{"compound": "tetragonal calcium titanate", "space_group": "I4/mcm", "measured": "volume = 11.76 Å³/atom (298 K, diffraction)", "method": "r²SCAN+D3(BJ)-ATM", "average volume per atom [A^3/atom]": 11.1}
{"compound": "RuNi3", "space_group": "Pmmn", "system": "(100) face, 8.2 Å thick film", "method": "LDA", "remark": "doubtful: it includes the strain energy of another functional's geometry", "specific surface energy [J/m2]": 2.52}